Calculated properties

Crystal, Space group, System, Functional, Remark, Result, experiment
monoclinic WO₃, P2₁/c, at 4 GPa, GGA-PBE, doubtful, hole effective mass (harmonic mean over directions) 1.782 m0, -
LaGdCuO₄, Cmcm, -, MACE-MPA-0 (machine-learned potential), -, volume 14 Å3/atom, -
LiMg₆GaO₈, P4/mmm, +2% uniaxial strain along [110], HSE06@PBE, -, theoretical direct band gap 4.406 eV, -
In₂Ga₂NAs₃, R3m, -, PET-OMat-S (machine-learned potential), -, bulk modulus B_0 63 GPa, -
Pt₂MnGa, Fm-3m, on the lattice of Ni2MnGa, GGA-PBE, -, average DOS within approximately ±0.2 eV of the Fermi level 0.548 states/eV per atom; Fermi-surface average of v_F 5.132 10⁵ m/s; DOS spin polarization near E_F -30.62 %; largest atomic spin magnetic moment 3.399 μ_B, -
Fe₄N, Pm-3m, -, GGA-PBE, doubtful, volume 11 Å3/atom, Fe4N (P-43m): volume = 10.89 Å³/atom (diffraction)
Cs₂CuBiCl₆, Fm-3m, on the lattice of Cs2CuInCl6, GGA-PBEsol, -, theoretical direct band gap 1.956 eV, -
Ba₃SrNb₂O₉, P6₃/mmc, at 2 GPa, HSE06@PBE, -, theoretical direct band gap 5.240 eV, -